With HSE06, we obtain for SrZnOTe (P6<sub>3</sub>mc, No. 186) a calculated energy gap of 2.96 eV.
Calculations on alpha-AgGaO2 (R-3m) with r²SCAN yield a density ρ of 7.27 g/cm^3, a decomposition energy ΔE<sub>d</sub> (compound minus competing phases) of -63 meV atom⁻¹ and a cohesive energy of 4.27 eV/atom.
With HSE06, we obtain for Pb7Ni8NbI8O48 (P1) a calculated energy gap of 1.76 eV.
Calculations on BiCu3S3 (P212121) with r²SCAN yield a shear modulus of 14 GPa and a Young's modulus E of 39 GPa.
Calculations on Ag40GaSb7S32 (Cm) with r²SCANh yield a net magnetic moment μ of 0.00 μ_B/atom.
Calculations on xenotime yttrium(III) phosphate (I4<sub>1</sub>/amd, No. 141) with r²SCAN yield a shear modulus of 65 GPa and a Young's modulus E of 171 GPa.
Calculations on CaGa2Al2 (I4/mmm) with r²SCAN yield an average volume per atom of 19.7 Å^3/atom. Experimentally, it has a volume of 20.16 Å³/atom (diffraction).
With r²SCAN, we obtain for ordered LiBr<sub>0.5</sub>Cl<sub>0.5</sub> (P4/mmm, No. 123) a net magnetic moment μ of 0.00 μ_B/atom.
With r²SCAN, we obtain for MnCo<sub>3</sub>Ge<sub>2</sub> (P-3m1, No. 164) a density ρ of 8.90 g/cm^3, a decomposition energy ΔE<sub>d</sub> (compound minus competing phases) of 30 meV atom⁻¹, a cohesive energy of 4.37 eV/atom and a Fermi-level density of states of 0.28 per eV per atom.
Calculations on Hg<sub>8</sub>Cd<sub>3</sub>IrTe<sub>8</sub>S<sub>4</sub> (Cm, No. 8) with r²SCAN+rVV10 yield a bulk elastic modulus of 36 GPa.
Calculations on cassiterite (tin(IV) oxide) with B3LYP yield a ΔE<sub>f</sub> of -1.66 eV/atom. As measured, it has a formation enthalpy of -138.8 kcal/mol (rutile).
Calculations on ordered Rb<sub>0.5</sub>Li<sub>1.5</sub>Se (C2/m, No. 12) with r²SCAN+rVV10 yield a bulk elastic modulus of 23 GPa.
Calculations on MnP (manganese monophosphide) (Pnma, No. 62) with r²SCAN yield an average volume per atom of 13.1 Å^3/atom. When MnP (Pnma) is measured, the volume is 12.34 Å³/atom (diffraction).
Calculations on AgCdSb (F-43m) with r²SCAN yield a density ρ of 7.84 g/cm^3, a decomposition energy ΔE<sub>d</sub> (compound minus competing phases) of 67 meV atom⁻¹, a cohesive energy of 2.17 eV/atom and a Fermi-level density of states of 0.29 per eV per atom.
With r²SCAN+U, we obtain for Ca2V2O7 (C2/m) a bulk elastic modulus of 79 GPa.
With HSE06, we obtain for Sr3In2P4 (Pnnm) a calculated energy gap of 1.34 eV.
With r²SCAN0, we obtain for Zr<sub>15</sub>VO<sub>32</sub> (P1, No. 1) a density ρ of 6.09 g/cm^3 and a decomposition energy ΔE<sub>d</sub> (compound minus competing phases) of 35 meV atom⁻¹.
Calculations on PbAc2I2 (R-3m) with HSE06 yield a calculated energy gap of 0.73 eV.
Calculations on SrSiN<sub>2</sub> (P2<sub>1</sub>/c, No. 14) with r²SCAN+rVV10 yield a density ρ of 4.38 g/cm^3, a decomposition energy ΔE<sub>d</sub> (compound minus competing phases) of -93 meV atom⁻¹ and a cohesive energy of 5.55 eV/atom.
With r²SCAN, we obtain for TbCdSn2 (P4/mmm) a ΔE<sub>f</sub> of -0.47 eV/atom.
With LDA, we obtain for BaIn<sub>2</sub>Sb<sub>4</sub> (Pnma, No. 62) (compare: mixture) a V<sub>0</sub> (LDA) of 30.74 Å^3/atom and a LDA formation energy of -0.393 eV/atom.
With r²SCAN, we obtain for Y<sub>4</sub>Ga<sub>3</sub>Si (Pmm2, No. 25) a shear modulus of 54 GPa and a Young's modulus E of 131 GPa.
Calculations on La<sub>2</sub>Hf<sub>3</sub>O<sub>9</sub> (C2/m, No. 12) with G0W0@r²SCAN yield a calculated G₀W₀ quasiparticle band gap of 5.73 eV.
With r²SCAN+rVV10, we obtain for Tb2Te3 (Fddd) a ΔE<sub>f</sub> of -1.68 eV/atom.
With r²SCAN+U+rVV10, at 300 K with vibrations, we obtain for Ni2SbAsO6 (P-1) a mean atomic volume at T = 300 K including lattice vibrations from r2SCAN with a Hubbard U correction of 10.96 Å^3/atom.
With r²SCAN+U, we obtain for AgTaWO<sub>6</sub> (Ima2, No. 46) a shear modulus of 52 GPa and a Young's modulus E of 135 GPa.
Calculations on Ag2BeSiSe4 (I-4) with r²SCAN yield a shear modulus of 19 GPa and a Young's modulus E of 52 GPa.
With rev-vdW-DF2, we obtain for TlSb (C2/m) an average volume per atom of 31.9 Å^3/atom. As measured, TlSb (Pm-3m) has a volume of 28.76 Å³/atom (diffraction).
Calculations on CaFe<sub>2</sub>Si<sub>4</sub>O<sub>12</sub> (C2, No. 5) with r²SCAN+U yield a density ρ of 3.51 g/cm^3 and a decomposition energy ΔE<sub>d</sub> (compound minus competing phases) of 21 meV atom⁻¹.
With r²SCAN+rVV10, with faces that a learned potential relaxed and DFT didn't, we obtain for Sc5Sb2 (Cmcm) a 5 nm particle formation energy from slabs optimized with a machine learning potential rather than DFT of -0.532 eV/atom.
Calculations on SrRu<sub>2</sub>Ge<sub>2</sub>B (P4/mmm, No. 123) with r²SCAN yield a density ρ of 7.46 g/cm^3, a decomposition energy ΔE<sub>d</sub> (compound minus competing phases) of 44 meV atom⁻¹, a cohesive energy of 5.19 eV/atom and a Fermi-level density of states of 0.35 per eV per atom.
Calculations on NaBiO<sub>2</sub> (C2/c, No. 15) with HSE06 yield a calculated minimum vertical gap between the valence and conduction bands of 2.00 eV and a calculated band gap including spin-orbit coupling of 2.04 eV.